When ZrFeSb in Pnma, No. 62 is calculated with r2SCAN, the V/N is 18.6 Å³/atom. We ran r2SCANh on Mg2ZnBe2Se5 in C2, No. 5 and found that its V/N is 21.6 Å³/atom. When MoPtGa3Al3 in Cmmm, No. 65 is calculated with r2SCAN, the V/N is 18.4 Å³/atom. We ran r2SCAN+rVV10 on InTaS2 in P21/m, No. 11 and found that its V/N is 21.1 Å³/atom. When CsLi2Cl3 in P-4m2, No. 115 is calculated with r2SCAN+rVV10, the V/N is 24.7 Å³/atom. When K2MoCl6 in C2/m, No. 12 is calculated with r2SCAN+U+rVV10, the V/N is 26.0 Å³/atom. When K2MoCl6 (Fm-3m) is measured, the volume is 26.55 Å³/atom (diffraction). We ran PBE on rock-salt LaAs in Fm-3m, No. 225 and found that its V/N is 29.7 Å³/atom. In the lab, it shows a volume of 28.72 Å³/atom (diffraction). We ran r2SCAN+rVV10 on Np2Se3S in Pmma, No. 51 and found that its V/N is 24.3 Å³/atom. When LiCrO2 in Cmc21, No. 36 is calculated with r2SCAN, the V/N is 8.8 Å³/atom. Experimentally, LiCrO2 (R-3m) has a volume of 8.76 Å³/atom (diffraction). We ran r2SCAN on AgAu2Sn2 in P-3m1, No. 164 (spin polarization neglected) and found that its V/N is 22.5 Å³/atom. We ran r2SCAN+rVV10 on CaSn2Cl6 in Amm2 and found that its V/N is 25.0 Å³/atom. We ran r2SCAN+U on Fe4Ta2O9 in C2, No. 5 and found that its V/N is 11.3 Å³/atom.